Compound, Symmetry, System, Functional, Atomic volume [Å³ per atom], observed
B2 PdAl, Pm-3m, -, OFR2, 14, -
Zn2MgSSe2, No. 119, -, HSE06, 23, -
ordered SnS0.8Se0.2, No. 166, -, r²SCAN+rVV10, 25, -
SiSO, No. 24, -, r2SCAN, 18, -
wurtzite cadmium selenide, -, (11-20) in-plane biaxial strain of -1.5%, bond-order (force field), 27, unstrained CdSe (P63mc): volume 28.05 Å³/atom (diffraction)
AgRbH2I4, No. 23, -, PBEsol, 33, -
Ni2HfSi2, No. 139, -, r²SCAN+rVV10, 13, -
In4B2As3Sb3, No. 156, -, PBEsol, 26, -